a-InGaZnO$_4$ cooled at a rate of 3 × 10¹² K/s, Zn atom (bonded to 4 O at 1.87 to 2.08 Å), defect-free, melt-quenched sample 5
functional: r2SCAN with semicore states
remark: such values missed their lab check; a learned potential made the glass
⁶⁷Zn quadrupole coupling C_Q (eQV_zz/h): -27.8 MHz

Si(100)-(2×1) with one NH$_2$ and one H on each dimer (NH$_2$ all on the same side of the row) and adsorbed NF$_3$, non-dissociative adsorption, θ = 0.85 nm⁻²
functional: ωB97M-V//r2SCAN+rVV10
remark: not checked against measurements; at best metastable, as a reacted form is lower in r2SCAN+rVV10
energy of adsorption, negative when adsorption is favorable: -0.18 eV

Mo(110) (clean) vs. a-SiO$_2$ (4.1 OH nm⁻²), initial uptake of tricarbonyl(cycloheptatriene)molybdenum after the inhibitor ethanol (100 Pa; a layer with a one-molecule gap in each cell wherever it stays), p$_{precursor}$ = 10 Pa
functional: transition-state theory on rev-vdW-DF2//r2SCAN+rVV10 (no better than guessing on published processes)
remark: this method missed its lab check on sticking probabilities; first steps on ideal surfaces, not a film's selectivity; one patch of a glass that a learned potential made; the limits are for a further step that takes 1 s or no time; the slab has a lower form; this approach missed its lab check on selectivity; uptake on Mo(110) is rough; uptake on SiO2 may be too low
lower limit of log10 r$_{uptake}$(Mo(110)) − log10 r$_{uptake}$(SiO$_2$) at 150 °C: -12.1
lower limit of log10 r$_{uptake}$(Mo(110)) − log10 r$_{uptake}$(SiO$_2$) at 250 °C: -10.3
lower limit of log10 r$_{uptake}$(Mo(110)) − log10 r$_{uptake}$(SiO$_2$) at 350 °C: -9.0
log10(uptake rate on Mo(110) / uptake rate on SiO$_2$) at 150 °C, upper limit: -10.3
log10(uptake rate on Mo(110) / uptake rate on SiO$_2$) at 250 °C, upper limit: -6.4
log10(uptake rate on Mo(110) / uptake rate on SiO$_2$) at 350 °C, upper limit: -3.7

the gas-phase protolysis HfCl4 + H2O2 → Hf(OOH)Cl3 + HCl
functional: transition-state theory with Eckart tunneling on ωB97M-V//ωB97X-D3(BJ)
remark: this method missed its lab check on rates
base-10 logarithm of the limiting high-pressure rate constant k$_∞$ in cm³ molecule⁻¹ s⁻¹ at 100 °C: -14.0
base-10 logarithm of the limiting high-pressure rate constant k$_∞$ in cm³ molecule⁻¹ s⁻¹ at 200 °C: -14.0
base-10 logarithm of the limiting high-pressure rate constant k$_∞$ in cm³ molecule⁻¹ s⁻¹ at 300 °C: -13.9
base-10 logarithm of the limiting high-pressure rate constant k$_∞$ in cm³ molecule⁻¹ s⁻¹ at 400 °C: -13.8

gas-phase reaction LaEtCl2 → LaCl2 + Et
functional: ωB97M-V//PBE0-D3(BJ)
remark: not checked against measurements
bond dissociation enthalpy at 298 K: 279.2 kJ mol⁻¹
ΔG (298 K, 1 bar): 228 kJ mol⁻¹
ΔG (500 K, 1 bar): 191 kJ mol⁻¹
ΔG (700 K, 1 bar): 155 kJ mol⁻¹

germanium (100)-(2×1) surface with one OH group and one hydrogen atom per dimer and the groups lined up on one side of the row, band of the Ge-O stretch of OH bonded to Ge (2 modes per cell) at the reacting site before the step O-H* + HfCl4 → O-HfCl3* + HCl, cell area 1.3 nm²
functional: r2SCAN+rVV10
remark: not checked against measurements; this method's intensities are noisy on Si and Ge, and weak ones by twofold or more
infrared intensity per cell for polarization perpendicular to the surface: 55 km/mol

VSi$_2$ (vanadium disilicide) [P6$_2$22], (10-10) face, outer planes as cut: Si2/Si/V2/Si at depths of 0.0/0.6/1.3/2.0 Å
functional: r2SCAN+rVV10//rev-vdW-DF2
remark: not checked against measurements
workfunction: 4.51 eV
lab value: VSi2 (P6222): work function = 3.2 eV (298 K)

alpha-quartz silicon(IV) oxide, Sc substitutional on Si, lowest-energy structure taken separately for each charge
functional: HSEsol
remark: not checked against measurements
ε(0/-1) − E$_v$: 1.38 eV
pressure coefficient of ε(0/-1) − E$_V$: 11 meV/GPa
pressure coefficient of E$_C$ − ε(0/-1): 93 meV/GPa

transition state of the gas-phase ligand exchange Cu(dmap)2 + AlH3 → CuH(dmap) + AlH2(dmap), doublet path; dmap: 1-dimethylamino-2-propoxide
functional: ωB97X-D3(BJ)
d(Al–O) of the forming bond: 1.79 Å
MBO(Al···O) for the bond being formed: 0.79

NiSi$_2$ (nickel disilicide) [Fm-3m]
functional: r2SCAN+rVV10
ΔV/V relative to rev-vdW-DF2, relaxed cells: -3.3 %

the aqueous equilibrium [SnF3]⁻ + F⁻ ⇌ [SnF4]²⁻
functional: r2SCAN-D4/SMD//B3LYP-D4 with no outer waters
remark: the same calculation in ωB97M-V/SMD missed its lab check; the method's mean absolute error on like measurements is 8.8 log units
common logarithm of the equilibrium binding constant at 25 °C: 2.6

E-phase NiTiSi, cell setting with b < a < c
functional: r2SCAN meta-GGA
a-axis lattice constant: 6.127 Å
lattice constant b: 3.642 Å
unit cell dimension c: 6.966 Å
lab value: a = 6.139 Å (powder, Guinier X-ray diffraction, on the paper's own axes)

aluminum-rich antiphase boundary in CsCl-type IrAl lying on (1 0 0) with a phase shift of 1/2[1 -1 1]
functional: r2SCAN + Landauer transport
remark: this method missed its lab check on pure metals' clean boundaries
RA: 2.21 fΩ m²
average reflection probability R: 41.8 %
G/A (Landauer): 0.1891 ×10¹⁵ S/m²

HfO$_2$(-111) (monoclinic, hydroxylated, 2.3 terminal OH nm⁻² + 2.3 bridging OH nm⁻²), surface Hf atom (bonded to 6 O, and to F of the adsorbate; 1.7 Å below the adsorbate-free surface's top heavy atom; Hf-O 2.12 to 2.26 Å, Hf-adsorbate F 1.97 Å; one of 2 alike) beside reacted NF3 (split into FN (on O) and 2 × F (on Hf)), areal coverage of 0.76 per square nanometer
functional: HSE06 ΔSCF on r2SCAN+rVV10 geometries
remark: its lab check passed, but had no case like this; its calibration, in a metal, may not carry over; other products may be lower; less sure for a transition metal in a compound
binding energy E$_b$ of the hafnium 4f7/2 level with respect to the vacuum level of the surface without adsorbates (calibrated to one measured line): 21.35 eV

zinc-doped TiO$_2$ anatase with interstitial hydrogen (1 Zn in place of Ti and 2 H_int in 8 formula units), energetically preferred among sampled configurations, mechanically free
functional: DFT-LDA
remark: the same calculation in r2SCAN+rVV10 missed its lab check; these methods wrongly put other TiO2 phases below rutile
energy relative to rutile: 2.5 meV per formula unit

gaseous OsO2F⁺, singlet, cation of: fluorodioxoosmium
functional: ωB97X-D3(BJ)
harmonic vibrational wavenumber (mode 1 of 6, in increasing order): 106 cm^-1
harmonic vibrational wavenumber (mode 2 of 6, in increasing order): 213 cm^-1
harmonic vibrational wavenumber (mode 3 of 6, in increasing order): 363 cm^-1
harmonic vibrational wavenumber (mode 4 of 6, in increasing order): 807 cm^-1
harmonic vibrational wavenumber (mode 5 of 6, in increasing order): 1083 cm^-1
harmonic vibrational wavenumber (mode 6 of 6, in increasing order): 1172 cm^-1

HfZrO4 [Pc], Al on Zr's site, polar orthorhombic phase, Hf and Zr in alternate (001) planes, charge 0, spin 1/2, about C1 symmetry, nucleus: Zr with 7 O at 2.00 to 2.47 Å, 2.47 Å from the atom with the most spin
functional: DD-PBE0 on HSE06 geometries
remark: a lower, rearranged state exists
⁹¹Zr nuclear quadrupole coupling constant (NQCC): -39.2 MHz
net spin within the atom's Voronoi cell: -0.007 electrons

trivalent silicon center bonded to two Si and one Ge near the boundary between nitrided SiO$_2$ and Si$_{0.75}$Ge$_{0.25}$(110) biaxially strained to match silicon, 0.9 Å into the Si0.75Ge0.25 from interface 2, total charge 0, reaction: Si• + H2 → Si-H + H
functional: r2SCAN+rVV10 + transition-state theory with a kT/h prefactor
remark: one path at one site in one model; the released atom ends up bonded, not free; the same calculation in HSE06 missed its lab check
log10(k$_f$/s⁻¹) with zero-point energy correction at 125 °C: 2.0
log10(k$_f$/s⁻¹) with zero-point energy correction at 400 °C: 6.7
base-10 logarithm of the reverse rate constant (s⁻¹) including zero-point energy at 125 °C: 7.7
base-10 logarithm of the reverse rate constant (s⁻¹) including zero-point energy at 400 °C: 10.1

NH$_3$* + Cl* -> NH$_2$* + HCl* on Co/Si-terminated CoSi (100)
functional: harmonic transition-state theory on r2SCAN+rVV10//rev-vdW-DF2
remark: the same calculation in rev-vdW-DF2 missed its lab check on barriers; the energy of spin polarization is rev-vdW-DF2's; the slab's lower magnetic state isn't used
log10 k$_b$ (s⁻¹ per site, unit coverages) at 300 °C: 11.2

gas-phase reaction CH3C(O)OH + Si(O)(OSiH3)2 → Si(OH)(OSiH3)2(OC(O)(CH3)), second reactant: a molecular model of a silanone, which is an Si=O; surface modeled: silica
functional: PBE0-D3(BJ)//ωB97X-D3(BJ)
remark: not checked against measurements
enthalpy change of the reaction at 298 K: -298.4 kJ mol⁻¹

Cu(111)-supported Pt5 cluster, unreacted adsorbed state
functional: DFT (PBEsol)
remark: the same calculation in r2SCAN+rVV10 missed its lab check; a larger cell may hold a lower, longer shape
energy of the heaped or upright form less the flat-lying form: 1.02 eV

cluster of 3 Ni atoms on the bare ZrN(100) surface, most stable isomer lying flat on the surface
functional: r2SCAN+rVV10
shortest Ni-Ni distance in the cluster: 2.42 Å
shortest bond length to surface N: 1.85 Å
Bader charge transfer from the cluster to the support (positive when the cluster loses electrons): -0.90 e
net Hirshfeld spin moment of the cluster: 0.0 μ_B
adhesion energy relative to the free cluster frozen in its supported geometry (positive = bound): 7.56 eV

V$_2$B$_3$ [Cmcm], (111) single crystal, transport along [10-1], fully diffuse surface scattering (p = 0)
functional: r2SCAN + a Boltzmann size-effect model
remark: not checked against measurements; its bulk resistivity comes from a calculation that missed its lab check
electrical resistivity as a 5 nm thin film at 295 K: 18.5 uOhm cm
electrical resistivity as a 10 nm thin film at 295 K: 15.1 uOhm cm
electrical resistivity as a 20 nm thin film at 295 K: 13.3 uOhm cm

Rh(cyclo[CCHCHCHCH])(CO)$_2$* → Rh(CO)$_2$* + cyclo[CCHCHCHCH]* on the Al/Rh-terminated RhAl(110) surface
functional: harmonic transition-state theory on optB88-vdW//rev-vdW-DF2
remark: the same calculation in rev-vdW-DF2 missed its lab check on barriers; the barrier may be too low, as DFT didn't follow the whole path
log10 of the forward rate constant in s⁻¹ at 200 °C: 2.3
log10 of the forward rate constant in s⁻¹ at 300 °C: 4.4
log10 of the forward rate constant in s⁻¹ at 400 °C: 5.8
log10 k$_b$ (s⁻¹ per site, unit coverages) at 300 °C: 4.5